Calculated properties

[GGA-PBEsol] cubic dilithium sulfide: incompressibility = 43 GPa; vs measured: bulk modulus = 41 GPa
[RPBE] B2 MgTl (space group Pm-3m): atomic volume = 26.8 A^3/atom; vs measured: volume = 23.88 Å³/atom (diffraction)
[LDA] hexagonal hafnium diboride, at 10 GPa: atomic volume = 9.2 A^3/atom; vs measured: HfB2 (P6/mmm) at ambient pressure: volume = 9.90 Å³/atom (diffraction)
[PW91] RuTaCN (space group P3m1, trigonal): density of states within about 0.2 eV of the Fermi energy = 0.349 states/eV per atom, average vF = 5.849 10⁵ m/s